First-principles data

crystal  symmetry  system  experiment  functional  remark  atomic volume [Å^3/atom]
B19 TiAu  Pmma, no. 51  +0.5% (001) biaxial strain  unstrained TiAu (Pm-3m): volume 17.23 Å³/atom (diffraction)  r2SCAN+rVV10  -  16.7
Rb1 Sb1 Te2  R3m, no. 160  -  -  r2SCAN+D4  -  37.3
At4 La1 Se3 Te1 Y3  Cm, no. 8  -  -  HSE06+D3(BJ)  -  34.9
Pt8 Ta1  I4/mmm, no. 139  -  -  EAM (force field)  -  15.4
P1 S3 Tl1  Immm, no. 71  -  volume 24.65 Å³/atom (diffraction)  DFT (r2SCAN)  -  25.5
Ba1 O3 Pb2  Immm, no. 71  -  -  Hartree-Fock+SOC  -  19.8
Mg2 N4 Si1 Sn1  I-42m, no. 121  pressurized to 2 GPa  -  PET-OMat-S (machine-learned potential)  -  12.2
Mn1 Nb1 O6 V1  P1, no. 1  -  -  SevenNet-l3i5 (machine-learned potential)  -  14.9
Si2Ge3C  Imm2  at 5 GPa  -  hybrid DFT (HSE06)  -  17.1
Au1 Sn1 Sr1 Zn2  Imm2, no. 44  -  -  hybrid DFT (HSE06)  -  22.9
Al1 Ga3 N2 P2  Cm, no. 8  -  -  DFT (r2SCAN)  -  15.2
F10 Mo1 W1  P-1, no. 2  -  -  BEEF-vdW  -  15.3
Ba1 Bi1 Br1 Cd1  R-3m, no. 166  -  -  DFT (r2SCAN)  -  36.3
L12 PtPd3  Pm-3m  -  -  WC  -  14.8
Ni6 Sn1 Ta1  P4/mmm, no. 123  -2% (110) biaxial strain  -  DFT-PBEsol  -  11.9
Co1 Ge1 Ir1 Si1  Pmn21, no. 31  -  -  PET-OMat-S (machine-learned potential)  doubtful: it relaxed to a cell whose proportions differ from the given one's by over 8%  14.1